Computed values

tetragonal scheelite BiVO4 in I41/a, +0.8% biaxial strain in the (001) plane by DFT-PBEsol -> cell volume per atom 13 A^3/atom; vs measured: unstrained BiVO4 (Pbcn): volume 13.46 Å³/atom (diffraction)